Simulation summary

Q: What does PET-OMat-S (machine-learned potential) give for AlGa$_{2}$Sb$_{3}$ (Pm) (uniaxially strained by +2% along [001])?
A: The volume per atom is 30.5 Å^3/atom.

Q: What does PET-OMAD-S+D3(BJ) (machine-learned potential) give for Mo$_{4}$S$_{3}$Se$_{4}$Te (Pm) (uniaxially strained by -1% along [010])?
A: The volume per atom is 18.1 Å^3/atom.

Q: What does LDA give for Zn$_{3}$Sc$_{2}$Sb$_{4}$ (P-43m) (under 1 GPa)?
A: The volume per atom is 27.0 Å^3/atom.

Task: estimate the PBEsol result for ZrCaSi$_{2}$ (Amm2) (+1% (001) biaxial strain).
Answer: volume per atom 19.8 Å^3/atom

Q: What does MACE-MPA-0 (machine-learned potential) give for Ru$_{2}$BaSrO$_{6}$ (Fm-3m) (under 2 GPa)?
A: The volume per atom is 12.9 Å^3/atom.

Task: estimate the PBE result for CuTa (P6$_{3}$/mmc).
Answer: volume per atom 16.5 Å^3/atom

Q: What does PBE give for CoPtAl2 (P4/mmm) (+2% biaxial strain in the (001) plane)?
A: The volume per atom is 13.5 Å^3/atom.

Task: estimate the PBEsol result for Cd$_{3}$BN$_{3}$ (P4/mmm).
Answer: volume per atom 13.3 Å^3/atom

Q: What does revPBE give for NbTaN$_{2}$ (P3m1)?
A: The volume per atom is 13.3 Å^3/atom.

Task: estimate the PBE result for CoRh4Al5 (P4/m) (at 20 GPa).
Answer: volume per atom 12.1 Å^3/atom

Task: estimate the SevenNet-0 (machine-learned potential) result for W$_{2}$HgMgO$_{8}$ (P2).
Answer: volume per atom 12.7 Å^3/atom

Q: What does EAM (force field) give for AuPd (R-3m) (+0.8% (0001) biaxial strain)?
A: The volume per atom is 16.0 Å^3/atom.

Q: What does SevenNet-0 (machine-learned potential) give for LaYTa2O8 (C2) (+1.5% biaxial strain in the (001) plane)?
A: The volume per atom is 13.6 Å^3/atom.

Q: What does PBE give for Co$_{3}$W$_{2}$P (P6$_{3}$/mmc)?
A: The volume per atom is 11.9 Å^3/atom.

In experiments on Al2Pt (Fm-3m), the volume is 17.20 Å³/atom (diffraction).
Q: What does PBE give for fluorite-type Al$_{2}$Pt?
A: The volume per atom is 17.6 Å^3/atom.

Q: What does bond-order (force field) give for ZnCdTe$_{2}$ (P-4m2) (+2.4% (110) biaxial strain)?
A: The volume per atom is 31.3 Å^3/atom.

When unstrained Ni3Fe (Pm-3m) is measured, the volume is 11.14 Å³/atom (diffraction).
Q: What does PBE give for Ni3Fe (I4/mmm) (+0.75% uniaxial strain along [110])?
A: The volume per atom is 11.1 Å^3/atom.

Task: estimate the r2SCAN result for Sn$_{2}$LaKO$_{6}$ (P4/mmm).
Answer: volume per atom 13.4 Å^3/atom

Q: What does r2SCAN give for GaIn$_{3}$SbP$_{3}$ (R3m)?
A: The volume per atom is 26.4 Å^3/atom.

Q: What does PBE give for ZrHfGeSiO$_{8}$ (I-4) (uniaxially strained by -0.8% along [001])?
A: The volume per atom is 10.3 Å^3/atom.

Q: What does PBE give for TaAg3 (Pm-3m) (-3% uniaxial strain along [111])?
A: The volume per atom is 17.9 Å^3/atom.

Q: What does PBE+U give for MnRbCsO$_{2}$ (P2$_{1}$2$_{1}$2$_{1}$)?
A: The volume per atom is 28.6 Å^3/atom.

Q: What does PBE give for Cu$_{4}$PtPdCo$_{2}$ (P4mm)?
A: The volume per atom is 12.8 Å^3/atom.

Q: What does r2SCAN give for ZrMoN2 (P-6m2) (at 7.5 GPa)?
A: The volume per atom is 10.7 Å^3/atom.

Q: What does PET-OMAD-S (machine-learned potential) give for ScHfMo2Ga2 (Amm2) (+1.5% uniaxial strain along [010])?
A: The volume per atom is 17.2 Å^3/atom.

Q: What does PBE+D3(BJ) give for HfZrBr8 (P2)?
A: The volume per atom is 32.3 Å^3/atom.

Q: What does PET-OMAD-S (machine-learned potential) give for TiPtN$_{2}$ (R-3m) (under 15 GPa)?
A: The volume per atom is 9.6 Å^3/atom.

Measurements on PtS (P42/mmc) find a volume of 18.36 Å³/atom (diffraction).
Q: What does LDA give for PtS (P4$_{2}$/mmc)?
A: The volume per atom is 17.9 Å^3/atom.

Task: estimate the optB88-vdW result for ZrTaGe2Si2 (C2).
Answer: volume per atom 16.8 Å^3/atom

As measured, Si (Fd-3m) has a volume of 20.02 Å³/atom (300 K, diffraction).
Q: What does Stillinger-Weber (force field) give for open-framework Si (Si24)?
A: The volume per atom is 22.1 Å^3/atom.

When PtSc (Pm-3m) is measured, the volume is 17.45 Å³/atom (diffraction).
Task: estimate the r2SCAN result for B2 PtSc.
Answer: volume per atom 17.8 Å^3/atom

Task: estimate the PET-OMAD-S (machine-learned potential) result for CuRh (R-3m) (under 12 GPa).
Answer: volume per atom 12.0 Å^3/atom